Simulation summary

Within r²SCAN, SrHfO₃ (strontium hafnium oxide) in Cmcm is found to have a volume of 13.6 Å³ per atom.
In experiments on unstrained NiFe (alloy, Fm-3m), the ordered moment is 2.6 μB (for Fe, neutron diffuse scattering). the Ni-Fe compound NiFe in Pm-3m (in the NiZn lattice) was studied in DFT-LDA, where its density of states within about 0.2 eV of the Fermi level equals 1.633 states/eV per atom, its mean Fermi velocity equals 2.496 10⁵ m/s, its spin polarisation near the Fermi level equals -79.18 % and its largest spin moment on one atom equals 2.682 μB.
Within GGA-PBEsol, α-MgO₄S (ε_biax = -1.5% in the (001) plane) is found to have an energy relative to the unstrained cell of 3.574 meV/atom and a mean in-plane stress, positive in tension of -3.074 GPa.
Within GGA-PBE, VTaO₄ (vanadium tantalum oxide) in Cmc2₁ is found to have a largest spin moment on one atom of 1.888 μB.
the Co-Ni-Cu compound CoNi₄Cu₅ in P-6m2 was studied in r²SCAN (remark: doubtful), where its density of states within about 0.2 eV of the Fermi level equals 1.078 states/eV per atom.
Within DFT-LDA, ZrCl₄ (zirconium chloride) in P2/c (at p = 3 GPa) (remark: doubtful) is found to have a hole mass (harmonic mean over directions) of 1.131 m_e.
Within PBE+D3(BJ), NbMo₃S₈ (niobium molybdenum sulfide) in Imm2 (ε_biax = +1.6% in the (010) plane) is found to have a longest distance from Nb to its first shell of neighbours of 2.458 Å and a strain normal to the (010) plane of -0.434 %.
Within WC, CrMnB₈ (chromium manganese boride) in P2/m (remark: doubtful: it includes the strain energy of another functional's geometry) is found to have an energy of formation of -0.37 eV per atom.